Calculated properties

According to DFT (LDA), Ca3Au2AgTl3 [P-62m] has a calculated electronic band gap of 0.00 eV. At the HSE06+D3(BJ) level, C2H12Ga2N2 [P2_1/c] (P = 4 GPa) shows a calculated electronic band gap of 5.71 eV. According to rev-vdW-DF2, TiSTe [P3m1] has a calculated electronic band gap of 0.00 eV. According to DFT-PBEsol, PbCdSn2Se4 [I4/mmm] has a calculated electronic band gap of 0.00 eV. At the vdW-DF3-opt1 level, Hf2W2C3 [C2/m] shows a calculated electronic band gap of 0.00 eV. According to hybrid DFT (HSE06), double perovskite LiLa2NbO6 has a calculated electronic band gap of 5.16 eV. Experimentally, LaNbO4 (C2/c) has an optical gap of 4.35 eV (from a fit that allows for excitons, at an unstated temperature, by diffuse reflectance, on a powder). According to hybrid DFT (HSE06), LaNbO4 [I4_1/a] has a calculated electronic band gap of 5.89 eV. At the r2SCAN+D3(BJ) level, Ruddlesden–Popper Sr3Ru2O7 [I4/mmm] (-1% equibiaxial strain in (110)) shows a calculated electronic band gap of 0.00 eV. At the DFT (r2SCAN) level, CeWO4 [C2/c] shows a calculated electronic band gap of 0.00 eV. At the hybrid DFT (HSE06) level, LaV2O6 [C2/m] (+3% equibiaxial strain in (010)) shows a calculated electronic band gap of 0.00 eV. According to hybrid DFT (HSE06), Ti2VMoSe8 [Cm] has a calculated electronic band gap of 0.00 eV. According to HSE12s+SOC, TaIr3Al2 [P4/mmm] (P = 20 GPa) has a calculated electronic band gap of 0.00 eV.